PBE gives Al2SeS (space group Pmn21) a reciprocal of the direction-averaged inverse hole effective mass of 0.997 mₑ, a Voigt–Reuss–Hill shear modulus of 17.85 GPa, a Hill-averaged Young's modulus of 45.57 GPa, a ν_VRH of 0.277 and an aggregate compressional wave velocity VP of 4.629 km s⁻¹.

PBE gives HfZrN₂ (space group #123) a volume per atom of 11.9 Å³/atom.

MACE-MPA-0 (machine-learned potential) predicts that La₂NiP₂Se (space group #187) has an E_f of -0.82 eV atom⁻¹.

LDA predicts that MoAsBr (space group #160) has a lowest zone-center optical phonon frequency (negative if imaginary) of 149.9 cm⁻¹.

WC+SOC predicts that CoNi2Ge6 (space group I4/mmm) (on the lattice of CoNi2Si6) has a N(E) within ~0.2 eV of EF of 0.253 states/eV per atom.

PET-OMat-S (machine-learned potential) gives Mn₆In₂CN (space group #123) ((001) in-plane biaxial strain of -1.5%) a volume per atom of 12.0 Å³/atom.

MACE-MPA-0 (machine-learned potential) predicts that Hg₂SSe (space group #8) has a lowest zone-center optical phonon frequency (negative if imaginary) of 19.51 cm⁻¹.

PBE+D3(BJ) predicts that In₃GaSe₂S₂ (space group #160) ((0001) in-plane biaxial strain of +1%) has an E_strain of 1.295 meV atom⁻¹ and a ⟨σ∥⟩ (tension positive) of 0.822 GPa.

As measured, unstrained SrTiO3 (Pm-3m) has a volume of 11.91 Å³/atom (diffraction). PBE predicts that cubic SrTiO₃ (space group #221) (uniaxial strain ε = +0.8% along [111]) has a volume per atom of 12.3 Å³/atom.

When unstrained ZnS (phase not stated) is measured, the hole mass is 0.58 m_e. PBE+D4 predicts that 4H-ZnS ((10-10) in-plane biaxial strain of -0.8%) has a reciprocal of the direction-averaged inverse hole effective mass of 0.412 mₑ.

PBEsol gives a sheet of ReWS₂Se₂ a calculated VBM–CBM gap of 0.00 eV.

r2SCAN+rVV10 gives HfZr₃Se₈ (space group #164) a lowest zone-center optical phonon frequency (negative if imaginary) of 59.74 cm⁻¹.

vdW-DF gives NaCuHBr2 (space group Pmmm) (at 5 GPa) a calculated VBM–CBM gap of 0.00 eV.

In the lab, InN (wurtzite, P63mc) shows a bulk modulus of 139 GPa (from measured elastic constants). r2SCAN+D4 gives cubic InN a K0 of 141 GPa.

PBE+D3(BJ) gives Sb₂Se₂Te (space group #160) (in the unit cell of Ga₂Se₂Te) an avg. NN distance rNN of 2.804 angstrom and an average distance from the Sb site to its 6 nearest neighbors of 2.826 angstrom.

MACE-MPA-0 (machine-learned potential) gives GePb₂C₂Sn (space group #156) (remark: doubtful: it relaxed to a cell whose proportions differ from the given one's by over 8%) a volume per atom of 21.5 Å³/atom.

PBE gives La₄P₂S₃ (space group #187) a calculated VBM–CBM gap of 0.00 eV.

PBE gives VNCl (space group #65) (at 4 GPa) a net magnetization of 0.17 μB/atom.

When TiRu (Pm-3m) at ambient pressure is measured, the volume is 14.47 Å³/atom (diffraction). PET-OMat-S (machine-learned potential) gives B2 TiRu (space group Pm-3m) (at 10 GPa) a volume per atom of 14.0 Å³/atom.

rev-vdW-DF2 gives GeVCSn (space group #160) (at 4 GPa) (remark: doubtful: the average over energy may be far from the value at the Fermi level itself, and can even change the other way) a N(E) within ~0.2 eV of EF of 0.588 states/eV per atom.

PBEsol predicts that a sheet of AuBr (uniaxial strain of +3% in the sheet plane, transverse to the shortest primitive vector) has an E_strain of 0.979 meV atom⁻¹ and a uniaxial stress (tension positive) of 0.260 N/m.

LDA gives SnCuO2 (space group P4mm) a N(E) within ~0.2 eV of EF of 0.448 states/eV per atom and a mean Fermi speed of 3.268 10⁵ m/s.

When CdCr2Se4 (Fd-3m) is measured, the bulk modulus is 81 GPa (powder, 300 K, synchrotron XRD in helium). PET-OMat-S (machine-learned potential) predicts that CdCr₂Se₄ spinel has a K0 of 66 GPa.

rev-vdW-DF2 gives CaYSbS (space group #123) (remark: without LO-TO splitting) a highest Γ-point phonon frequency of 267 cm⁻¹.

PBE predicts that Li₂NbTaO₆ (space group #148) (R-3 chemical order, 100% hetero-pairs) (remark: doubtful) has an electron effective mass of 3.19 mₑ.

r2SCAN+rVV10 predicts that Ruddlesden–Popper La₂Ag₂Ti₃O₁₀ (remark: doubtful: it includes the strain energy of another functional's geometry) has an E_f of -3.02 eV atom⁻¹.

LAK gives AlBNP (space group #25) a N(E) within ~0.2 eV of EF of 0.148 states/eV per atom.

LDA predicts that Sr₂HfTiO₆ (space group #38) has a reciprocal of the direction-averaged inverse hole effective mass of 1.338 mₑ.

SevenNet-l3i5 (machine-learned potential) predicts that CaCuOS (space group #47) has a lowest zone-center optical phonon frequency (negative if imaginary) of -162.6 cm⁻¹.

PET-MAD-S 1.6 (machine-learned potential) gives GeSi4C5 (space group R3m) a volume per atom of 10.7 Å³/atom.

PBEsol predicts that PdNi₆In₅ (space group #44) (+2% biaxial strain parallel to (001), zero out-of-plane strain) has a N(E) within ~0.4 eV of EF of 0.637 states/eV per atom, an E_strain of 10.61 meV atom⁻¹ and a ⟨σ∥⟩ (tension positive) of 5.085 GPa.

PET-MAD-S 1.6 (machine-learned potential) gives TiN ((001) in-plane biaxial strain of -3%) a lowest zone-center optical phonon frequency (negative if imaginary) of 517.2 cm⁻¹.